Computed values

DFT (r2SCAN) run on Al31FeO48 [P1] finished: bulk modulus K = 255 GPa
r²SCAN+D4 run on MoTiTe4 [Pm] finished: bulk modulus K = 32 GPa
DFT (r2SCAN) run on Zr7Sc2N10 [Cmcm] finished: bulk modulus K = 240 GPa
r²SCAN+U run on Ti2MnO6 [Pbcn] finished: bulk modulus K = 230 GPa
DFT (r2SCAN) run on VTi6CaN8 [Fm-3m] finished: bulk modulus K = 268 GPa
DFT (r2SCAN) run on TaWTcC2N [Amm2] finished: bulk modulus K = 382 GPa
r²SCAN+rVV10 run on Cd3Mg3Cs4Te8 [I222] finished: bulk modulus K = 20 GPa
r²SCAN+rVV10 run on Zr3Y5N8 [R-3m] finished: bulk modulus K = 208 GPa
DFT (r2SCAN) run on Mn3Ir5 [Cmmm] finished: bulk modulus K = 248 GPa
DFT (r2SCAN) run on Nb4NiSe8 [P63/mmc] finished: bulk modulus K = 68 GPa
r²SCAN+rVV10 run on SnIn2CdP4 [I-4] finished: bulk modulus K = 69 GPa
DFT (r2SCAN) run on Al2Fe3Si3 [P-1] finished: bulk modulus K = 187 GPa [experiment: bulk modulus = 152 GPa (polycrystal, 98% dense, ultrasonic sound velocities)]
r²SCAN+U run on Mg2VO4 [I41/amd] finished: bulk modulus K = 169 GPa
r²SCAN+D4 run on Bi6MoO9Cl6 [P21/m] finished: bulk modulus K = 56 GPa
r²SCAN+U+rVV10 run on VMgO2 [R-3m] finished: bulk modulus K = 179 GPa
DFT (r2SCAN) run on TiHf2Sc3C4 [C2/m] finished: bulk modulus K = 124 GPa
DFT (PBEsol) run on OsSb2Se [P21/c] finished: bulk modulus K = 107 GPa
DFT (r2SCAN) run on Nd2O2(CO3) [Cmcm] finished: bulk modulus K = 128 GPa
r²SCAN+rVV10 run on BiLiTeI2 [P3m1] finished: bulk modulus K = 18 GPa
r²SCAN+rVV10 run on AgBaP [P63/mmc] finished: bulk modulus K = 59 GPa
DFT (r2SCAN) run on Zr8GeSi7 [Cm] finished: bulk modulus K = 147 GPa
DFT (r2SCAN) run on YTlSe2 [R-3m] finished: bulk modulus K = 43 GPa
r²SCAN+rVV10 run on V2MgSi21O48 [C2] finished: bulk modulus K = 37 GPa
DFT (r2SCAN) run on HfZnN2 [Pna21] finished: bulk modulus K = 152 GPa
r²SCAN+rVV10 run on Ir2Sb2TeS [P21] finished: bulk modulus K = 139 GPa
r²SCAN+rVV10 run on Tl2SnTe5 [I4/mcm] finished: bulk modulus K = 27 GPa
r²SCAN+rVV10 run on InAgTlLiSe4 [I-4] finished: bulk modulus K = 41 GPa
DFT (r2SCAN) run on Bi7BeCuPd15 [P1] finished: bulk modulus K = 113 GPa
r²SCAN+rVV10 run on Ir3Cs2Sb3 [P63/mcm] finished: bulk modulus K = 53 GPa
DFT (r2SCAN) run on IrHf2LuGeAs [Pmmn] finished: bulk modulus K = 129 GPa
r²SCAN+U+rVV10 run on Mo3MgF20 [C2/m] finished: bulk modulus K = 15 GPa
DFT (r2SCAN) run on BaSiN2 [Cmce] finished: bulk modulus K = 103 GPa